## Al2MnI2Cl6 [#12]
HSE06 hybrid DFT results
theoretical smallest direct band-gap energy E_g,dir: 4.73 eV
theoretical band gap including spin-orbit coupling: 4.57 eV

## PbBiO2I [Cmcm]
HSE06 hybrid DFT results
theoretical smallest direct band-gap energy E_g,dir: 3.36 eV
theoretical band gap including spin-orbit coupling: 2.48 eV
theoretical minimum direct band gap with spin-orbit coupling: 2.83 eV
experimental value: PbBiO2I (alloy, I4/mmm): band gap 2.39 eV (optical absorption edge)

## FeAlO5P [#14]
HSE06 hybrid DFT results
theoretical smallest direct band-gap energy E_g,dir: 3.96 eV

## LiCaVF6 [P312]
HSE06 hybrid DFT results
theoretical smallest direct band-gap energy E_g,dir: 3.73 eV